Computed values

delafossite copper aluminum dioxide (space group R$\bar{3}$m), +0.8% uniaxial strain along [11-20]
functional: DFT (r2SCAN)
remark: without LO-TO splitting
top optical phonon: 771 cm-1
experimental value: unstrained CuAlO2 (delafossite, R-3m): highest zone-centre phonon = 767 cm⁻¹ (powder, Raman spectroscopy)

SiTe (space group Cmc21)
functional: PBEsol on HSE06 bands+SOC
electron mobility at 300 K (mean over directions): 349.5 cm²/(V s)
electron mobility at 300 K (in the strained plane, on average): 355.2 cm²/(V s)
electron mobility at 300 K (normal to the strained plane): 338.0 cm²/(V s)
hole mobility at 300 K (mean over directions): 26.70 cm²/(V s)
hole mobility at 300 K (in the strained plane, on average): 28.82 cm²/(V s)
hole mobility at 300 K (normal to the strained plane): 22.45 cm²/(V s)

Al$_{2}$Ga$_{2}$AsSb$_{3}$ (space group Pmm2)
functional: DFT (PBEsol)
longitudinal speed of sound in a polycrystal: 4.535 km/s
transverse speed of sound in a polycrystal: 2.582 km/s
elastic Debye temperature: 284.0 K

Si2GeSSe5 (space group P3m1)
functional: r2SCAN+rVV10
mean electron mass: 0.36 m_e

titanium nickelide (space group Pmma), on the lattice of TiPd
functional: DFT (r2SCAN)
lowest optical phonon at the zone centre (negative if imaginary): 99.02 cm⁻¹

germanium(IV) oxide (space group Ama2)
functional: DD-RSH-CAM
calculated band gap: 8.77 eV
experimental value: GeO2 (rutile, P42/mnm): band gap = 4.68 eV (10 K, optical absorption)

Pt$_{2}$B (space group P6$_{3}$/mmc), +2.25% biaxial strain in the (0001) plane
functional: OFR2
remark: doubtful
energy relative to the unstrained cell: 11.57 meV/atom

Ti$_{2}$Rh$_{4}$SiGe (space group Cmmm)
functional: hybrid DFT (HSE06)
transverse speed of sound in a polycrystal: 3.166 km/s
elastic Debye temperature: 441.8 K

Ag$_{3}$InGa$_{2}$O$_{6}$ (space group C2/m)
functional: OFR2
calculated band gap: 0.55 eV

Ca$_{2}$GeSiN$_{4}$ (space group I$\bar{4}$)
functional: DFT (PBEsol)
elastic Debye temperature: 582.7 K

gamma-H$_{4}$NBr (space group P4/nmm), +1.5% uniaxial strain along [100]
functional: HSE06+D3
calculated band gap: 5.63 eV

HfScZnGa (space group F$\bar{4}$3m)
functional: DFT (PBEsol)
volume: 17.6 Å³/atom

Mg3Y3IrSi2 (space group P-62m)
functional: hybrid DFT (HSE06)
density of states within about 0.2 eV of the Fermi level: 0.380 states/eV per atom

MoPt2-type VPt$_{2}$, -0.75% biaxial strain in the (010) plane
functional: DFT (r2SCAN)
calculated band gap: 0.00 eV

Hg3ZnSeTe3 (space group Pmm2)
functional: DFT (r2SCAN)
energy of formation: -0.30 eV/atom

SrZn2InSi (space group I4mm)
functional: DFT (PBEsol)
resistivity times mean free path, ρλ (in the basal plane): 17.62 10⁻¹⁶ Ω m²
resistivity times mean free path, ρλ (along c): 47.77 10⁻¹⁶ Ω m²
Poisson's ratio (Hill average): 0.238
longitudinal speed of sound in a polycrystal: 4.410 km/s
transverse speed of sound in a polycrystal: 2.587 km/s
elastic Debye temperature: 310.6 K

Li$_{3}$MgLa$_{2}$Pd$_{4}$ (space group C222)
functional: optB88-vdW
remark: doubtful
energy of mixing from Mg2LaPd2 and Li2LaPd2 in the I4/mmm structure: -9.878 meV/atom

bismuth thioiodide (space group C2/m)
functional: rev-vdW-DF2
energy of formation: -0.65 eV/atom
experimental value: BiSI (Pnma): formation enthalpy = -116.3 kJ/mol (powder, 298 K, decomposition pressure measurements)

GeSi7 (space group Cm), -1.6% biaxial strain in the (001) plane
functional: DFT (r2SCAN)
volume: 20.0 Å³/atom

Nb3Se (space group Pm-3n)
functional: DFT (r2SCAN)
highest zone-centre vibration of the computed cell: 267.7 cm⁻¹
Poisson's ratio (Hill average): 0.299
longitudinal speed of sound in a polycrystal: 5.570 km/s
transverse speed of sound in a polycrystal: 2.985 km/s
elastic Debye temperature: 385.9 K

Ge5SSeTe3 (space group No. 160)
functional: BEEF-vdW
energy of formation: -0.10 eV/atom

RbKS5 (space group Cm), at 3 GPa
functional: DFT (r2SCAN)
calculated band gap: 1.55 eV

AlGa$_{3}$P$_{4}$ (space group P3m1)
functional: ωB97X
calculated smallest direct gap: 6.728 eV

Ag2TeF6 (space group R-3)
functional: DFT (r2SCAN)
remark: doubtful: it includes the strain energy of another functional's geometry
energy of formation: -1.66 eV/atom